First-principles data

Task: estimate the GW (G0W0@r²SCAN) result for 3C-carborundum.
Answer: calculated widest gap near the Fermi level 2.300 eV and calculated gap between filled and empty levels 2.300 eV
Measurements on it find a band gap of 2.4 eV (cubic 3C zincblende).

Q: What does DD-RSH-CAM give for a neutral S vacancy (V_{S}) in ordered ZnS0.25Te0.75 (Amm2) (32-atom cell)?
A: The calculated widest gap near the Fermi level is 2.074 eV and the calculated gap between filled and empty levels is 2.074 eV.